First-principles data

B2 AgCd | DFT (PBEsol) | bulk modulus: 98 GPa
rock-salt titanium(IV) carbide | r2SCAN meta-GGA | volume: 10 Å³/atom [lab value: volume = 10.13 Å³/atom (diffraction)]
fluorite-type lanthanum dihydride | PET-OMat-S (machine-learned potential) | bulk modulus: 62 GPa [lab value: bulk modulus = 66.7 GPa (at room temperature, by high-pressure x-ray diffraction)]
cubic diberyllium carbide (Be₂C) in #225, +1.5% biaxial strain parallel to (001) | DFT (PBEsol) | density: 2.411 g/cm³ | mean distance to the nearest neighbour: 1.887 Å | shortest distance from Be to its first shell of neighbours: 1.887 Å | longest distance from Be to its first shell of neighbours: 1.887 Å | strain normal to the (001) plane: -0.087 % [lab value: unstrained Be2C (Fm-3m): density = 2.44 g/cm³ (given as specific gravity)]